Simulation summary

HSE06 gives Mg2HgZn3Te6 (space group P3m1) a calculated minimum vertical band gap of 1.419 eV and a hole effective mass (harmonic mean over directions) of 0.296 mₑ.
HSE06 gives NaPN2 (space group Fd-3m) a calculated minimum vertical band gap of 1.623 eV.
r2SCAN predicts that Li₂CdSnTe₄ (space group I4̄2m) has an E_f of -0.67 eV per atom.
DD-RSH-CAM predicts that Rb₂ZrCl₄Br₂ (space group I4/m) has a calculated band-gap energy of 6.62 eV. Experimentally, Rb2ZrCl4Br2 (alloy, Fm-3m) has an optical gap of 3.78 eV (optical band gap).